First-principles data

cotunnite-type H2Sr by BLYP → formation energy from the elements -0.59 eV atom⁻¹; vs experiment: formation enthalpy -177.5 kJ/mol (slightly distorted hcp, 298 K)
chromium boride Cr5B3 (I4/mcm, tetragonal) by DFT (PBE) → a-axis lattice constant 5.434 angstrom, lattice parameter c 9.947 angstrom; vs experiment: a = 5.473, c = 10.079 Å (single crystal, 294 K, single-crystal X-ray diffraction)
Ba2TbNbO6 (I4/m) by BLYP → high-frequency relative permittivity 4.70
K3B6O10Cl (R3m), on the r2SCAN structure by PBE0 → calculated direct gap E_g^dir 7.69 eV
cubic CoSe2 (Pa-3) by r²SCAN+rVV10 → cohesive energy per atom 3.82 eV atom⁻¹
AlBO4Pb (Pnma, orthorhombic) by PBE0 → calculated direct gap E_g^dir 4.98 eV
1T-NiTe2 (P-3m1) by DFT (PBEsol) → formation energy from the elements -0.26 eV atom⁻¹; vs experiment: formation enthalpy -21 kcal/mol (298 K)
huntite-type Al3B4O12Y by B3LYP → bulk elastic modulus 196 GPa
potassium copper sulfide KCu3S2 (C2/m, monoclinic) by revPBE+D3 → a-axis lattice constant 14.277 angstrom, cell parameter along the b axis 3.792 angstrom, lattice parameter c 8.048 angstrom, lattice angle β 112.90 degrees; vs experiment: a = 14.773, b = 3.946, c = 8.182 Å (single crystal, X-ray diffraction, on the paper's own axes)
antifluorite K2Se (Fm-3m) by MS2 → a-axis lattice constant 7.660 angstrom; vs experiment: a = 7.692 Å (antifluorite)
AsBrHg3S4 (P6_3mc, hexagonal) by OFR2 → mean atomic volume 25.1 Å3/atom
hambergite (BBe2HO4) by HSE06 hybrid DFT → calculated direct gap E_g^dir 7.72 eV
rock-salt RbF (Fm-3m) by DFT (PBE) → mean atomic volume 23.7 Å3/atom; vs experiment: volume 22.43 Å³/atom (diffraction)
TlSe-type InSe2Tl by PBE0 → bulk elastic modulus 25 GPa
alpha-Bi2O3 (P21/c) by r2SCAN meta-GGA → a-axis lattice constant 5.874 angstrom, cell parameter along the b axis 8.218 angstrom, lattice angle β 112.86 degrees; vs experiment: a = 5.849, b = 8.166, c = 7.51 Å (monoclinic alpha, P21/c setting, on the paper's own axes)
strontium tin selenide SrSn2Se4 (Fdd2, orthorhombic) by DFT (PBEsol) (remark: it relaxed far from the starting structure) → a-axis lattice constant 20.862 angstrom, cell parameter along the b axis 21.022 angstrom, lattice parameter c 14.794 angstrom; vs experiment: a = 21.892, b = 21.893, c = 13.547 Å (293 K, diffraction, on the paper's own axes)
CO3Rb2 (P2_1/c, monoclinic) by vdW-DF3-opt2 → formation energy from the elements -1.89 eV atom⁻¹; vs experiment: formation enthalpy -273.22 kcal/mol (298 K)
α-Cr by SCAN (remark: in its own antiferromagnetic order) → net spin moment 0.00 μB per atom
Cs2Ge3S8Zn (P2_1/c, monoclinic) by DFT (PBE) → mean atomic volume 31.0 Å3/atom; vs experiment: volume 27.55 Å³/atom (293 K, diffraction)
C14 Fe2Nb by r²SCAN+D3 → formation energy from the elements -0.02 eV atom⁻¹; vs experiment: formation enthalpy -11.1 kcal/mol (298 K)
B2 AlIr (Pm-3m, cubic) by PET-MAD (a learned potential that was trained on r²SCAN), at its own relaxed structure and not DFT's → formation energy from the elements -1.04 eV atom⁻¹; vs experiment: formation enthalpy -185 kJ/mol, or -0.961 eV per atom (give or take 0.018, by direct synthesis calorimetry)
ε-FeSi (P213) by DFT-LDA → mean atomic volume 10.4 Å3/atom
zircon-type O4PTm by AM05 → c33 385 GPa, c44 81.1 GPa, c66 22.2 GPa; vs experiment: C44 67 GPa (zircon, earlier measurement), C66 16 GPa (zircon, earlier measurement)
NaVSi2O6 (C2/c) by DFT-LDA → a-axis lattice constant 9.614 angstrom, cell parameter along the b axis 8.599 angstrom, lattice parameter c 5.193 angstrom, lattice angle β 107.11 degrees; vs experiment: a = 9.634, b = 8.741, c = 5.296 Å (on the paper's own axes)